AuCrO2 (Cmcm) | DD-r2SCANH | net spin moment: 0.0 μ_B/atom
In3Ga2P3Sb2 (R3m), +3% uniaxial strain along [1-100] | PET-OMat-S+D3(BJ) (machine-learned potential) | energy difference ΔE with respect to the unstrained lattice: 4.188 meV/atom | uniaxial stress (+ tensile, − compressive): 1.676 GPa
Ni₃In₂Se₂ (R3̄m, rhombohedral) | r2SCAN | lowest optical phonon frequency at Γ (imaginary shown as negative): 75.81 1/cm
MoW3S4Se4 (P1) | r2SCAN+D3(BJ) | calculated band gap: 1.1 eV
C49 TiSi₂, +4.5% axial strain in the [001] direction | r2SCAN+D3(BJ)-ATM | electronic density of states near the Fermi level (within about 0.2 eV): 0.258 states/eV per atom | energy difference ΔE with respect to the unstrained lattice: 24.09 meV/atom | uniaxial stress (+ tensile, − compressive): 12.07 GPa
ZrIrNiSi₂ (I4̄m2, tetragonal) | PBEsol | K0: 205 GPa
Rb₂AuCl (Cmcm, orthorhombic) | PBEsol | ΔEf: -1.1 eV per atom
GaAl₂P₂Sb (I4̄m2, tetragonal), 2 GPa | TM | calculated band gap: 0.9 eV
AuAsO₄ (I4̄, tetragonal) | r2SCAN | atomic volume: 14 Å3/atom
In₂Ga₂AlAs₅ (I4̄m2, tetragonal), (001)-plane biaxial strain: +1.6% | PET-OMat-S (machine-learned potential) | energy difference ΔE with respect to the unstrained lattice: 3.461 meV/atom | ⟨σ∥⟩ (tension positive): 1.321 GPa
FeS (P4/nmm, tetragonal) | HSE06+D3(BJ) | atomic volume: 15 Å3/atom; vs measured: volume = 16.98 Å³/atom (diffraction)
GaAlPSb (P-4m2) | PBEsol | atomic volume: 24 Å3/atom
Zr₆Ta₃Ir₂Rh (Cmmm, orthorhombic), (100)-plane biaxial strain: +0.75% | optB88-vdW | electronic density of states near the Fermi level (within about 0.4 eV): 0.899 states/eV per atom
Ru₄Al₃Ge (Pmmm, orthorhombic) | PBEsol | lowest optical phonon frequency at Γ (imaginary shown as negative): 105.6 1/cm | electron-phonon coupling parameter: 0.308 | average distance an electron travels between collisions at 300 K: 9.767 nm
Mg₃N₂ (R3̄c, rhombohedral) | r2SCAN | length of lattice vector a: 5.378 Å | c-axis length: 14.25 Å | ρ: 2.817 g/cm^3 | mean nearest-neighbour distance: 2.086 Å | minimum first-shell distance around Mg: 2.086 Å | longest Mg bond length in the first coordination shell: 2.196 Å; vs measured: Mg3N2 (Mn2O3 type, Ia-3): density = 2.705 g/cm³ (X-ray)
Sn₄S₅ (I4/m, tetragonal), under biaxial strain of +2.4% in the (110) plane, other dimensions fixed | r2SCAN | electronic density of states near the Fermi level (within about 0.2 eV): 0.410 states/eV per atom | energy difference ΔE with respect to the unstrained lattice: 9.681 meV/atom | ⟨σ∥⟩ (tension positive): 2.006 GPa
InGaSe₂ (P1̄, triclinic) | HSE06 | directional harmonic mean hole mass ⟨1/mh*⟩⁻¹: 0.358 m_0
ZrTi₂Pd₃Si₃ (P3m1, trigonal) | r2SCAN (remark: without LO-TO splitting) | maximum zone-center phonon frequency (no LO-TO splitting): 318 1/cm
LaCuOSe (P4/nmm, tetragonal) | r2SCAN | atomic volume: 18 Å3/atom; vs measured: volume = 18.19 Å³/atom (diffraction)
Ag₂ThBr₆ (P3̄1m, trigonal) | r2SCAN+D3(BJ) (remark: doubtful) | electron effective mass: 0.42 m_0
Sr₂WMoO₈ (I4̄, tetragonal) | PBEsol | directional harmonic mean hole mass ⟨1/mh*⟩⁻¹: 2.439 m_0 | arithmetic mean of the Voigt and Reuss shear moduli: 33.19 GPa | E_VRH: 86.21 GPa | C11: 120.4 GPa | C12: 61.79 GPa | C13: 44.89 GPa
NaLi2YP2 (P-3m1), on the lattice of NaLi2YAs2 | r2SCAN | mean nearest-neighbour distance: 2.660 Å | mean P-site bond distance (CN = 3): 2.536 Å
ZrNb₃C₄ (I4/mmm, tetragonal) | PBEsol | ΔEf: -0.7 eV per atom
AgCuAl₂O₄ (P6̄m2, hexagonal), (0001)-plane biaxial strain: -2.4% | r2SCAN | atomic volume: 10 Å3/atom